How well do first-principles methods describe Na3GaS3 (P21/c)?

### Volume
| source | value | notes |
|---|---|---|
| r2SCAN | 22.24 Å³/atom | calculated |
| lab | 22.40 Å³/atom | diffraction |